We ran LDA on Ga2BP3 (space group I-4m2) and found that its theoretical smallest direct gap is 0.509 eV.

When Cs2KZrOBr5 (space group I4mm) is calculated with GW (G0W0@HSE06), the theoretical smallest direct gap is 5.913 eV.

When Sn2O3 (space group P21/c) (on the lattice of Pb2O3) is calculated with ωB97X, the theoretical smallest direct gap is 6.877 eV.

When the sodium nitride NaN3 (space group I4/mcm) is calculated with DD-RSH-CAM, the theoretical smallest direct gap is 7.073 eV.

We ran GW (G0W0@r2SCAN) on Ca4N2Se (space group Cmcm) and found that its theoretical smallest direct gap is 1.749 eV.

We ran r²SCAN on InAlGa2TeSe3 (space group Cm) (+0.8% biaxial strain in the (100) plane) and found that its theoretical smallest direct gap is 0.983 eV.

We ran HSE06 on AlGa2NAs2 (space group Imm2) (+0.75% strain applied along the [100] axis) and found that its theoretical smallest direct gap is 0.483 eV.

We ran HSE06 on MgZn3O4 (space group P-43m) (at 6 GPa) and found that its theoretical smallest direct gap is 3.028 eV. Experimentally, Mg0.25Zn0.75O (alloy, wurtzite, P63mc) has a band gap of 3.8 eV (film, 300 K, optical absorption).

When BeCu2SnSeS3 (space group P1) (at p = 10 GPa) is calculated with WC, the theoretical smallest direct gap is 0.753 eV.

We ran HSE06 on Cd2Hg3Zn3Se8 (space group P3m1) and found that its theoretical smallest direct gap is 0.722 eV.

We ran HSE12s on K2SrSnTe4 (space group I-42m) and found that its theoretical smallest direct gap is 1.788 eV.

We ran LDA on K2CaCd2Te4 (space group C2/m) and found that its theoretical smallest direct gap is 1.096 eV.

We ran PBEsol+U+SOC on Fr2CuAgTiSe4 (space group C222) and found that its theoretical smallest direct gap is 1.867 eV.

We ran DD-RSH-CAM on the cesium potassium lithium phosphide Cs3KLi2P2 (space group Pm) and found that its theoretical smallest direct gap is 2.000 eV.

When Mg2Cd2S3Se (space group P3m1) is calculated with evGW@r2SCAN, the theoretical smallest direct gap is 3.045 eV.

We ran HSE12 on LaAuSO2 (space group P21) (-3.6% biaxial strain parallel to (001)) and found that its theoretical smallest direct gap is 3.027 eV, its energy relative to the unstrained cell is 16.76 meV/atom and its mean in-plane stress, positive in tension is -3.804 GPa.

We ran TASK on PbSi6C7 (space group R3m) and found that its theoretical smallest direct gap is 1.303 eV.

When BiSbSTe2 (space group Cm) (-2% uniaxial strain along [010]) is calculated with RS-DDH, the theoretical smallest direct gap is 0.681 eV.

We ran GW (G0W0@HSE06) on the strontium scandium fluoride SrScF5 (space group P-1) and found that its theoretical smallest direct gap is 10.91 eV.

We ran ωB97X on the lanthanum selenide La2Se3 (space group C2/m) (at the lattice parameters of Y2Se3) and found that its theoretical smallest direct gap is 6.458 eV. Measurements on unstrained La2Se3 (I-43d) find a band gap of 2.3 eV.

When the potassium rubidium platinum hydride KRb3Pt2H4 (space group P-4m2) (-1.6% strain applied along the [100] axis) is calculated with ωB97X, the theoretical smallest direct gap is 6.857 eV.

We ran r²SCAN on RbLaIn2I6 (space group R3) (remark: doubtful: two programs disagree under PBEsol) and found that its theoretical smallest direct gap is 2.462 eV.

We ran GW (G0W0@PBEsol) on GaAl2As2Sb (space group I-4m2) (+1.5% strain applied along the [100] axis) and found that its theoretical smallest direct gap is 1.648 eV.

When Cd3SnSe4 (space group I-42m) (-2% uniaxial strain along [100]) is calculated with HSE06, the theoretical smallest direct gap is 2.144 eV, the energy relative to the unstrained cell is 0.700 meV/atom and the uniaxial stress, positive in tension is -0.350 GPa.